formula & space group & system & functional & remark & result & lab value \\
\hline
FePtP$_{6}$ & C2/m & temperature: 1600 & PET-MAD, by classical dynamics & - & mean linear thermal expansion from 300 K to 1600 K in dynamics under a universal potential 7.5 10⁻⁶/K & - \\
SrZn$_{2}$N$_{2}$ & Pnma & - & HSE06 & - & calculated least direct gap 1.67 eV; calculated band gap with spin-orbit coupling 1.67 eV; density 6.20 g/cm³; energy above competing phases 63 meV/atom & SrZn2N2 (P-3m1): band gap 1.6 eV (powder) \\
IrPtSi & F-43m & (111) surface & r2SCAN & on the Ir side of (111), next to Ir & barrier to splitting gaseous CH4 in r2SCAN 0.66 eV; barrier to splitting adsorbed CH4 in r2SCAN 0.74 eV; transition-state energy for splitting CH4 in r2SCAN 0.66 eV; energy of CH4's fragments side by side in r2SCAN 0.38 eV & - \\
Ag$_{8}$Ru$_{8}$O$_{27}$ & P$\bar{4}$m2 & - & r2SCAN & - & shear modulus 75 GPa; Young's modulus 192 GPa & - \\